DFT results

PBE predicts that ZrTa2Ni3Si6 (Immm) has a formation energy of -0.59 eV per atom.
PBEsol predicts that InAlN2 (P3m1) has a formation energy of -0.66 eV per atom.
PBE gives VCr2N3 (#187) a formation energy of -0.91 eV per atom.
LAK predicts that CoPt (#221) has a formation energy of -0.15 eV per atom. In the lab, CoPt (P4/mmm) shows a formation enthalpy of -25 kJ/mol (thermochemical compilation).
SevenNet-0 (machine-learned potential) gives Mg2SnSiSb4 (#82) a formation energy of -0.10 eV per atom.
PET-MAD-S 1.6 (machine-learned potential) gives Al3GaP4 (#215) a formation energy of -0.68 eV per atom.
PET-OMAD-S (machine-learned potential) gives Zn2SeTe (#156) a formation energy of -0.51 eV per atom.
PBE gives WMoO6 (P21/m) a formation energy of -2.06 eV per atom.
PBE gives Pt3Ag (#65) (remark: doubtful: it includes the strain energy of another functional's geometry) a formation energy of 0.01 eV per atom.
PBEsol gives Mn2CoPt (P4/mmm) a formation energy of -0.10 eV per atom.
PBEsol predicts that Mg6SSe3Te2 (P3m1) has a formation energy of -1.09 eV per atom.
PBE+U gives Eu2Zn11Ga6 (#166) a formation energy of -0.18 eV per atom.
PET-MAD-S 1.6 (machine-learned potential) predicts that CaZrPd4Bi2 (#166) has a formation energy of -0.62 eV per atom.
r2SCAN gives LaYAlGaO6 (#146) (remark: doubtful: it includes the strain energy of another functional's geometry) a formation energy of -3.32 eV per atom.
vdW-DF-cx predicts that Mg7Li (#187) has a formation energy of -0.02 eV per atom.
LDA gives Fe5Co3B4 (Cm) a formation energy of -0.40 eV per atom.
PBE predicts that ScInN2 (#166) has a formation energy of -0.97 eV per atom.
PET-OMAD-S+D3(BJ) (machine-learned potential) gives Al3NAs2 (#156) a formation energy of -0.39 eV per atom.
PET-OMat-S (machine-learned potential) gives KYSTe (#160) a formation energy of -1.63 eV per atom.
PBEsol gives MnZnO2 (#187) (remark: not the ground state) a formation energy of -1.30 eV per atom.
PBEsol predicts that Sc4In3N7 (#160) (remark: doubtful: it includes the strain energy of another functional's geometry) has a formation energy of -1.11 eV per atom.
PW91 predicts that Fe3GaB (#221) (spins ferromagnetic) has a formation energy of -0.04 eV per atom.
r2SCAN predicts that CoCu2 (I4/mmm) (remark: doubtful: it includes the strain energy of another functional's geometry) has a formation energy of 0.12 eV per atom.
SevenNet-l3i5 (machine-learned potential) gives WS3 (#221) (remark: doubtful: it includes the strain energy of another functional's geometry) a formation energy of 0.16 eV per atom.